Calculated properties

PBEsol predicts that rhombohedral Ga₄SbBi₃ [#160] has a computed energy gap of 0.00 eV.
HSE03 predicts that monoclinic NbPb₂N₃ [#15] has a computed energy gap of 1.81 eV.
PBEsol gives monoclinic SnCu₂Tl₂Se₄ [#12] a computed energy gap of 0.00 eV.
HSE06 predicts that monoclinic Pb₄Sn₃SeTe₆ [#12] has a computed energy gap of 0.55 eV.
When unstrained NbSe2 (P-6m2) is measured, the band gap is 0 eV (a metal, no gap). GFN1-xTB (tight binding) gives hexagonal NbSe₂ [#194] (+1.5% [11̄00] uniaxial strain) a computed energy gap of 0.00 eV.
Measurements on WTe2 (1T', 6-layer polytype) find a band gap of 0.06 eV (quantum spin Hall monolayer on bilayer graphene/6H-SiC, scanning tunneling spectroscopy). MN12-SX gives 2H-WTe2 [P63/mmc] (+1.5% uniaxial strain along [11-20], other dimensions held) a computed energy gap of 1.26 eV.
HSE06+D3 predicts that rhombohedral LaF₂I [#166] (-1.5% (0001) biaxial strain) has a computed energy gap of 4.66 eV.
As measured, unstrained MoO3 (Pnma) has a band gap of 2.9 eV (crystalline). HSE06 predicts that MoO₃-II (-1% (001) biaxial strain) has a computed energy gap of 3.02 eV.